Simulation summary

orthorhombic Mg₃V₂O₈ (Cmce)
functional: LDA
calculated bandgap: 3.3 eV
measured: optical gap 3.85 eV (fundamental absorption boundary, optical absorption)

orthorhombic SrSbNO₂ (Ima2)
functional: PBEsol
calculated bandgap: 0.4 eV

tetragonal BaAu₂Sn₂ (I4/mmm), shear strain of +1.5% between the [110] and [001] directions
functional: r2SCAN
calculated bandgap: 0.0 eV

rhombohedral InS (R3̄m)
functional: HSE06+D3(BJ)
calculated bandgap: 1.6 eV
measured: InS (orthorhombic, Pnnm): band gap 2.11 eV (single crystal, 10 K, optical absorption)

rhombohedral BaPdZn₂ (R3̄m), same cell size and shape as BaCuZn₂
functional: HSE06
calculated bandgap: 0.0 eV

orthorhombic CsRb₃TeHI (Imm2), shear strain of +4.5% between the [100] and [010] directions
functional: r2SCAN+D4
calculated bandgap: 2.5 eV

B2NP (Pmn21), at 9 GPa
functional: TASK
calculated bandgap: 0.4 eV

Ga2AlP3 (P3m1)
functional: LDA
calculated bandgap: 1.4 eV

tetragonal Mg₃BeP₂O (P4/mmm)
functional: GW (G0W0 from HSE06)
calculated bandgap: 1.3 eV

BaCaNiSbO6 (F-43m)
functional: HSE06
calculated bandgap: 0.0 eV

tetragonal Cs₂PtF₄Cl₂ (I4/mmm), ε = +2% along [001], all other strain components zero
functional: MN12-SX
calculated bandgap: 3.9 eV

orthorhombic ordered Cd₀.₁₂₅Zn₀.₈₇₅Se₀.₂₅Te₀.₇₅ (Pmm2), +1.6% biaxial (010) strain at constant perpendicular cell length
functional: HSE06
calculated bandgap: 1.8 eV

trigonal ordered W₀.₇₅Mo₀.₂₅Se₀.₅Te₁.₅ (P3m1)
functional: LDA
calculated bandgap: 0.4 eV

monoclinic K₂SnHfTeSe₃ (Pm)
functional: HSE06
calculated bandgap: 0.8 eV

tetragonal Ag₂HgSiSe₄ (I4̄2m)
functional: HSE06
calculated bandgap: 0.9 eV

trigonal NbWSSe₃ (P3m1), +1.6% biaxial (0001) strain at constant perpendicular cell length
functional: HSE06+D3(BJ)
calculated bandgap: 0.0 eV